Simulation summary

SCAN0 predicts that Al₂B₃N₅ (R3m, #160) (at 5 GPa) has a calculated band gap of 5.1 eV.

DD-RSH-CAM predicts that B₃PAsSb (Cm, #8) has a calculated band gap of 1.3 eV.

PBEsol predicts that TiSnO₄ (I4̄m2, #119) (1 + 1 superlattice) has a calculated band gap of 2.4 eV.

HSE06 predicts that CsNbTeO₆ (P312, #149) has a calculated band gap of 3.5 eV.

DD-r2SCANH gives ordered Mg₀.₅Zn₀.₅Se (R3m, #160) (at 6 GPa) a calculated band gap of 3.7 eV.

PBEsol gives rhombohedral BiFeO3 (R3c) (+2% biaxial strain in the (10-10) plane, other dimensions held) a calculated band gap of 1.0 eV.

HSE06 gives Ti₄As₅ (I4/m, #87) a calculated band gap of 0.0 eV.

PBE0 predicts that Na₂CdGeTe₂Se₂ (C2, #5) has a calculated band gap of 2.2 eV.

MS2 gives SrIrZn (P6̄m2, #187) a calculated band gap of 0.0 eV.

DSH+SOC predicts that AuAsO₄ (C2/c, #15) (on the lattice of AuPO4) has a calculated band gap of 5.4 eV.

HSE06 gives FeGa₂O₄ (P3̄m1, #164) a calculated band gap of 0.0 eV.

CAM-B3LYP gives ScHfTaO₆ (P4₂nm, #102) (+3% uniaxial strain along [100]) a calculated band gap of 8.2 eV.

In experiments on unstrained BeSe (F-43m), the band gap is 4.0 eV. DSH+SOC gives B3 BeSe (+0.5% biaxial strain in the (001) plane) a calculated band gap of 3.8 eV.

LDA predicts that Ga2AlN2As (P3m1) (at 2 GPa) has a calculated band gap of 0.0 eV.

Experimentally, PtSe2 (1T, P-3m1) has a band gap of 0.62 eV (film, bilayer, scanning tunneling spectroscopy). optB88-vdW predicts that 1T-PtSe₂ (P3̄m1, #164) (+1.5% shear strain between [11-20] and [0001]) has a calculated band gap of 0.0 eV.

HSE06 predicts that GaAl₂BAs₄ (Amm2, #38) has a calculated band gap of 1.1 eV.

HSE06 gives half-Heusler ScAuSn (F4̄3m, #216) (at 8 GPa) a calculated band gap of 0.4 eV.

r2SCAN predicts that SrAg₂SnSi (I4mm, #107) has a calculated band gap of 0.0 eV.

HSE06@PBE predicts that NaNbS₂ (P6₃/mmc, #194) has a calculated band gap of 1.0 eV.

HSE06 gives LuCoH6 (R-3m) (+2.25% biaxial strain in the (0001) plane) a calculated band gap of 2.3 eV.

HSE06+D3(BJ) predicts that GaBr (C2/m) has a calculated band gap of 1.1 eV.

Measurements on LaCuOS (P4/nmm) find a band gap of 3.1 eV (ZrCuSiAs type). GW (G0W0@r2SCAN) predicts that LaCuOS (P4/nmm) has a calculated band gap of 2.9 eV.

Experimentally, unstrained C (phase not stated) has a band gap of 5.5 eV (indirect). GFN1-xTB (tight binding) gives rhombohedral graphite (C) (R3̄m, #166) (-0.8% biaxial strain in the (0001) plane) a calculated band gap of 0.0 eV.

HSE06 predicts that NbTa₂C₂ (R3̄m, #166) has a calculated band gap of 0.0 eV.

HSE06 predicts that Ag₃SbS₂TeSe (P1, #1) has a calculated band gap of 0.8 eV.

HSE06 predicts that Sc₂Zr₃Zn₂ (R3m, #160) has a calculated band gap of 0.0 eV.

HSE06 gives Ca₂Li₃Ga (Cm, #8) (on the lattice of Ca2Au3Ga) a calculated band gap of 0.0 eV.

HSE06 gives KTlH2F4 (I422) a calculated band gap of 5.9 eV.

HSE06 predicts that Sr2PtSe (P4/mmm) (on the lattice of Ba2PtSe) has a calculated band gap of 1.7 eV.

HISS predicts that MnZnCl₂ (C2/m, #12) (on the lattice of MnHgCl2) has a calculated band gap of 1.8 eV.

In experiments on AgAlSe2 (I-42d), the band gap is 2.55 eV. TASK gives AgAlSe₂ (P4̄m2, #115) a calculated band gap of 2.3 eV.

HSE06 gives CoNiGe₂ (Pmc2₁, #26) a calculated band gap of 0.0 eV.